formula & symmetry & system & functional & calculated band-gap energy [eV] & experiment \\
\hline
orthorhombic PdAu$_2$In$_3$ & Cmmm, #65 & -3% (100) biaxial strain, out-of-plane dimension fixed & r2SCAN & 0.0 & - \\
Ta5MoC6 & C2/m & at 5 GPa & PBEsol & 0.0 & - \\
Al8Te3Se3S2 & P3m1 & on the lattice of Ga8Te3Se3S2 & PBE+D3(BJ) & 0.7 & - \\
MgZn3O4 & I-42m & +1.5% biaxial strain in the (001) plane & HSE06@PBE & 2.9 & Mg0.25Zn0.75O (alloy, wurtzite, P63mc): band gap = 3.8 eV (film, 300 K, optical absorption) \\
orthorhombic ordered W$_{0.75}$Mo$_{0.25}$S$_{1.5}$Se$_{0.5}$ & Imm2, #44 & - & MS2 & 0.9 & - \\
monoclinic ordered Zr$_{0.5}$Ti$_{0.5}$Ge$_2$O$_6$ & C2, #5 & +1.2% shear, axes [001] and [010] & WC & 3.1 & - \\
monoclinic PbAl$_2$O$_4$ & Cc, #9 & same cell size and shape as PbGa$_2$O$_4$ & MS2 & 4.1 & - \\
rocksalt SrS & Fm-3m, #225 & - & GW (G₀W₀@LDA) & 4.2 & band gap = 4.32 eV (an indirect gap, at an unstated temperature) \\
orthorhombic ordered NbAs$_{0.5}$P$_{0.5}$ & Imm2, #44 & +3% shear, axes [010] and [100] & PBEsol & 0.0 & - \\
monoclinic ordered Rb$_{0.5}$Na$_{0.5}$BiF$_4$ & P2/m, #10 & - & WC & 4.3 & - \\
monoclinic OsFeNi$_6$ & C2/m, #12 & -1.5% (001) biaxial strain & PBE & 0.0 & - \\
MnFeGe2 & P21 & +1.6% uniaxial strain along [100] & PBE & 0.0 & - \\
AlBAs2 & R3m & - & HSE06@PBE & 1.1 & - \\
monoclinic WTi$_2$ZrN$_4$ & P2/m, #10 & - & PW91 & 0.0 & - \\
α-RhBi$_2$ & - & - & HSE06 & 0.0 & RhBi2 (phase not stated): band gap = 0 eV (a metal, no gap) \\
tetragonal ordered PbZr$_{0.5}$Ti$_{0.5}$O$_3$ & P4/mmm, #123 & - & LDA & 1.6 & - \\
rhombohedral LaScAl$_2$O$_6$ & R32, #155 & - & PBE & 3.8 & - \\
orthorhombic SrTiO$_3$ & Amm2, #38 & - & HSE06 & 3.5 & SrTiO3 (perovskite): band gap = 3.2 eV (approximate value) \\
Mo$_3$S$_4$Te$_2$ & - & sheet, uniaxially strained by +0.8% along a shortest lattice vector & PBE & 1.5 & - \\
monoclinic Zn$_3$P$_2$O$_8$ & C2/c, #15 & +2.4% uniaxial deformation along [010] & HSE06@PBE & 5.3 & - \\
rhombohedral ordered Mg$_{0.5}$Zn$_{0.5}$Te & R3m, #160 & - & PBE & 1.3 & - \\
rutile HfO$_2$ & - & - & HSEsol & 5.5 & HfO2 (monoclinic, P21/c): band gap = 5.7 eV \\
monoclinic PtNiAl$_2$ & P2$_1$, #4 & +0.8% (010) biaxial strain & PBEsol & 0.0 & - \\
Te-I & - & - & r2SCAN & 0.5 & band gap = 0.34 eV (300 K) \\
hexagonal H$_4$NF & - & - & GW (G₀W₀@PBE) & 9.5 & - \\
monoclinic GaAl$_5$P$_5$Sb & Cm, #8 & - & LDA & 0.7 & - \\
ZrS2 & P-3m1 & - & HSEsol & 1.4 & band gap = 1.82 eV \\
trigonal ordered In$_{0.75}$Ga$_{0.25}$Se & P3m1, #156 & +2% uniaxial deformation along [1-100] & r2SCAN+D3(BJ) & 0.6 & - \\
cubic Pt$_3$Li & Pm-3m, #221 & - & PBE & 0.0 & - \\
rhombohedral Sb$_2$S$_3$ & R-3m, #166 & -0.5% (0001) biaxial strain & r2SCAN+D3(BJ) & 0.4 & unstrained Sb2S3 (orthorhombic): band gap = 1.7 eV (0 K, approximate) \\
orthorhombic NaZnHCl2 & Pmmm & at 5 GPa & HSE06@PBE & 3.5 & - \\
Sn2GeSi & Cm & +1.6% uniaxial strain along [100] & LDA & 0.0 & - \\